Computed values

* Tl₂Ga₂SeTe₃ (space group Fmm2), P = 4.5 GPa: MACE-MPA-0 (machine-learned potential) volume per atom 27.5 Å³/atom
* GeSi₃ (space group R3m), (0001)-plane biaxial strain: +1.5%: GW (G₀W₀@PBE) theoretical direct gap Eg,dir 1.267 eV
* FeCoNi (space group I4mm), (100)-plane biaxial strain: +1%: EAM (force field) elastic strain energy 1.997 meV atom⁻¹, mean in-plane normal stress in the tension-positive convention 2.755 GPa
* CrF₂ (space group P2₁/c): PBE+D3(BJ) (remark: without LO-TO splitting) highest-frequency Γ mode without LO–TO splitting 484 cm-1
* K₂TaNbO₆ (space group Fm3̄m), P = 5 GPa: DFT-PBE theoretical direct gap Eg,dir 1.962 eV
* wurtzite AlSb, (112̄0)-plane biaxial strain: +0.5%: WC theoretical direct gap Eg,dir 1.008 eV [measured: unstrained AlSb (F-43m): smallest direct gap 2.22 eV]
* BaCuO₂ (space group Pmma): LDA+U (remark: doubtful: it includes the strain energy of another functional's geometry) ΔE (vs. Cmcm phase) 70.07 meV atom⁻¹
* Nb₂MoRu₃Si₃ (space group Amm2): PET-OMAD-S (machine-learned potential) polycrystalline shear modulus in the Voigt-Reuss-Hill approximation 108.0 GPa, VRH Young's modulus 281.3 GPa, ν (Hill average) 0.302, polycrystalline longitudinal elastic wave velocity vl 6.622 km s⁻¹, isotropic aggregate VS 3.527 km s⁻¹, Debye temperature ΘD from the average sound velocity 484.2 K
* tetragonal SiS₂ (space group I4̄2d), (001)-plane biaxial strain: +1.5%: GW (G₀W₀@PBE) theoretical bandgap 4.19 eV
* LaScFe₄ (space group F4̄3m), [001] axis strained uniaxially by +1%: DFT-PBEsol volume per atom 14.9 Å³/atom
* Ni4Au2Ge7 (space group C2/m): DFT-PBE volume per atom 16.1 Å³/atom
* B2 NiMn (space group Pm-3m), at 1.5 GPa: DFT-PBE volume per atom 12.3 Å³/atom [measured: NiMn (Pm-3m) at ambient pressure: volume 13.23 Å³/atom (diffraction)]
* SnSi₂ (space group C2/m): DFT-PBE a-axis length 13.63 Å, lattice constant b 4.137 Å, unit-cell parameter c 5.874 Å, volumetric mass density 3.873 g/cm³, mean nearest-neighbour distance 2.443 Å, cell angle beta (conventional cell) 115.1 deg
* Mg₃Au (space group P6₃/mmc), +1.6% biaxial strain parallel to (0001), zero out-of-plane strain: r²SCAN+D3(BJ) theoretical bandgap 0.00 eV
* KO (space group P-62m): DFT-PBEsol volume per atom 17.6 Å³/atom [measured: KO (Cmce): volume 19.10 Å³/atom (diffraction)]
* Rb₂Cu₂Cl₃Br₃ (space group Cm): DFT (LDA) (remark: doubtful) lowest q = 0 optical phonon frequency ν_opt (minus sign if imaginary) 46.76 cm-1